Calculations on a neutral Cd-on-Mn antisite in CdMnSe2 (space group C2/m) (32-atom cell) with DFT (PBE) yield a total magnetic moment per cell of 5 Bohr magnetons and a maximum site-projected spin moment of 4.602 Bohr magnetons.
Calculations on WReO$_{6}$ (space group P4/mmm, tetragonal) with DFT (PBE) (remark: doubtful) yield an average DOS within approximately ±0.4 eV of the Fermi level of 0.161 states/eV per atom.
With PW91, we obtain for C substituting for N (next to 1 Nb and 5 Zr) in Zr3NbN4 (space group Cmmm) (1 in 16) an average DOS within approximately ±0.4 eV of the Fermi level of 0.346 states/eV per atom.
With DFT (PBEsol), we obtain for a (100)-oriented surface of ordered Cd$_{0.2}$Zn$_{0.8}$Se (space group I-4m2, tetragonal) (t$_{film}$ = 4.0 Å) a γ$_{surf}$ of 0.32 J/m².
With DFT (PBEsol), we obtain for TiCoGe (space group P-62m, hexagonal) a total magnetic moment per atom of 0.08 Bohr magnetons per atom.
With MACE-MPA-0 (machine-learned potential), we obtain for monoclinic InGaO$_{3}$ (space group C2/m, monoclinic) a volume of 12.0 Å3/atom. In the lab, InGaO3 (P63/mmc) shows a volume of 11.42 Å³/atom (diffraction).
Calculations on L12 ScPt3 (space group Pm-3m) with LDA+SOC yield an average DOS within approximately ±0.2 eV of the Fermi level of 0.716 states/eV per atom and an avg. Fermi velocity v$_{F}$ of 3.634 10⁵ m/s.
With DFT (PBEsol), we obtain for Sb substituting for Ge in hexagonal-diamond Ge (space group P63/mmc) (under +1.5% of biaxial strain in the (0001) plane, 2.78% Sb) a lattice constant a of 4.068 angstrom, a unit cell dimension c of 6.612 angstrom, an average distance from the dopant site to its 4 nearest neighbors of 2.659 angstrom and a change in average atomic volume of 0.637 %.
With DFT-LDA, we obtain for the (11-20) surface of alpha-Zr (space group P63/mmc) (6.4 Å film) a calculated E$_{gap}$ of 0.00 eV. Experimentally, bulk Zr (hexagonal, P63/mmc) has a band gap of 0 eV (a metal, no gap).
With DFT-LDA, we obtain for the O$_\text{C}$ defect in Fe$_{4}$C (space group Pm-3m, cubic) (doped with 25% oxygen) (remark: doubtful) an average distance from the dopant site to its 6 nearest neighbors of 1.839 angstrom and a change in average atomic volume of 0.897 %.
Calculations on the As$_\text{Te}$ defect (6-fold site) in In$_{2}$Te$_{3}$ (space group R-3m, rhombohedral) (1/21 substitution) with DFT-LDA yield an average DOS within approximately ±0.4 eV of the Fermi level of 0.373 states/eV per atom.
Calculations on ordered Hf$_{0.25}$Zr$_{0.75}$Al$_{3}$ (space group Amm2, orthorhombic) with DFT (PBEsol) (remark: doubtful: it relaxed to a cell whose proportions differ from the given one's by over 8%) yield an average DOS within approximately ±0.4 eV of the Fermi level of 0.288 states/eV per atom and an alloy formation enthalpy from the Fmmm parent compounds ZrAl$_{3}$ and HfAl$_{3}$ of 0.039 meV/atom.
With DFT (PBEsol), we obtain for Li$_{2}$H$_{2}$SO$_{5}$ (space group P2$_{1}$, monoclinic) a formation energy per atom of -1.75 eV/atom. Measurements on it find a formation enthalpy of -1736 kJ/mol (298.15 K, National Bureau of Standards evaluation of thermochemical measurements).
Calculations on a (110)-oriented surface of zinc-blende Si$_{0.5}$Ge$_{0.5}$ (space group F-43m, cubic) (slab thickness 3.9 Å, H-passivated) with revPBE yield an electron affinity χ of 2.72 eV.
Calculations on the Mo$_\text{W}$ defect in W (1/32 substitution) with BLYP (remark: doubtful: it includes the strain energy of another functional's geometry) yield a substitution energy of 0.05 eV.
Calculations on a (11-20)-oriented surface of ordered ZnS$_{0.5}$Te$_{0.5}$ (space group R3m, rhombohedral) (t$_{film}$ = 4.0 Å) with HSE06@PBE yield a calculated minimum direct band gap of 3.604 eV.
With hybrid DFT (HSE06), we obtain for a (100)-oriented surface of MgTe$_{3}$ (space group P-42$_{1}$m, tetragonal) (t$_{film}$ = 15.5 Å) (remark: doubtful: the cells may differ in a second way, such as a distortion that only some of them made, so their differences needn't come from the stated change) a calculated E$_{gap}$ of 0.55 eV.
With DFT-LDA, we obtain for a neutral Sb interstitial in In2AsSb (space group P3m1) (36-atom cell, from the pure elements) (remark: doubtful: it includes the strain energy of another functional's geometry) a formation energy E$_{f}$ of 2.25 eV.
With DFT (PBE), we obtain for a neutral Cd vacancy in CdZn3S4 (space group P3m1) (32-atom cell, from the pure elements) (remark: doubtful: it includes the strain energy of another functional's geometry) a formation energy E$_{f}$ of 2.89 eV.
Calculations on the (11-20) surface of PbSnSSe (space group R3m) (8.4 Å film) with WC yield a γ$_{surf}$ of 0.39 J/m².
Calculations on a sheet of HfTiSe2Te2 (space group Pm) (1 layer) with rev-vdW-DF2 yield a calculated E$_{gap}$ of 0.00 eV.
Calculations on the (100) surface of VNbO4 (space group Imm2) (6.0 Å film) with optB88-vdW yield an average DOS within approximately ±0.2 eV of the Fermi level of 0.288 states/eV per atom, a spin polarisation near the Fermi level of 98.68 % and a maximum site-projected spin moment of 1.625 Bohr magnetons.
Calculations on a nanosheet of V$_{2}$PAsS$_{6}$ (space group Cm, monoclinic) (2-layer) with PBE+D3(BJ) yield a mean nearest-neighbour (NN) spacing of 2.228 angstrom, a thickness t measured between outermost atomic centres of 9.283 angstrom and a mean interlayer spacing ⟨d⟩ of 6.097 angstrom.
Calculations on LiAlO$_{2}$ (space group Pna2$_{1}$, orthorhombic) with DFT (PBEsol) yield a conduction-band effective mass of 0.46 m_0.
With PBE+D3(BJ), we obtain for the V$_\text{Mn}^{0}$ defect in MnBi$_{2}$Te$_{4}$ (space group R-3m, rhombohedral) (28-site supercell) an average outward movement of the atoms coordinating the defect site of 0.005 angstrom and a largest displacement of a host atom of 0.256 angstrom.
With WC, we obtain for a sheet of GeAs a VBM depth below vacuum of 5.16 eV.
With DFT-LDA, we obtain for rock-salt NiO (remark: doubtful) an average DOS within approximately ±0.2 eV of the Fermi level of 0.885 states/eV per atom and an avg. Fermi velocity v$_{F}$ of 4.279 10⁵ m/s.
With HSE06+D3(BJ), we obtain for Bi3SbTe6 (space group Cm) a calculated E$_{gap}$ of 0.44 eV.
With r2SCAN+rVV10, we obtain for a (010)-oriented surface of ordered Zr$_{0.25}$Ti$_{0.75}$O$_{2}$ (space group Cmmm, orthorhombic) (t$_{film}$ = 10.0 Å) a γ$_{surf}$ of 1.19 J/m².
With DFT (PBE), we obtain for the Ni$_\text{Mn}$ defect (site 1 of 2) in SrMn$_{2}$O$_{4}$ (space group C2/c, monoclinic) (1/8 substitution) a substitution energy of 2.30 eV.
Calculations on a sheet of B2PN with DFT-LDA (remark: doubtful: the cell and its end members may not have kept one structure) yield an alloy formation energy referenced to the corresponding BN and BP sheets of 408.3 meV/atom.
Calculations on a (001)-oriented surface of alpha-cristobalite GeO$_{2}$ (space group P4$_{1}$2$_{1}$2, tetragonal) (t$_{film}$ = 9.0 Å) with PBE+D3(BJ) yield a VBM depth below vacuum of 7.87 eV.